At the HSE06 level, Li5AsSe4Br2 [Amm2, orthorhombic] shows a calculated lowest direct bandgap of 2.31 eV, a D_calc of 3.57 g cm⁻³ and an energy relative to competing phases of 16 meV per atom.
According to HSE06, GaKH4 [Pnma, orthorhombic] has a calculated lowest direct bandgap of 6.37 eV.
At the HSE06 level, NaSbS2 [Cc, monoclinic] shows a calculated lowest direct bandgap of 1.73 eV. When NaSbS2 (alloy, Fm-3m) is measured, the smallest direct gap is 2.0 eV (film, optical absorption).
According to HSE06, PdAgRb2Cl5 [I4mm, tetragonal] has a calculated lowest direct bandgap of 1.97 eV, a D_calc of 3.33 g cm⁻³ and an energy relative to competing phases of 121 meV per atom.
At the HSE06+D3 level, AlTeBr3Cl4 [P213] shows a calculated lowest direct bandgap of 3.95 eV and a D_calc of 3.01 g cm⁻³.
At the HSE06 level, TiKRb2OF5 [I4, tetragonal] shows a calculated lowest direct bandgap of 6.23 eV.
At the rev-vdW-DF2 level, PbGeS2 [P2_1/m, monoclinic] shows a calculated lowest direct bandgap of 0.72 eV.
According to HSE06, RbTaB6O12 [P213] has a calculated lowest direct bandgap of 6.44 eV.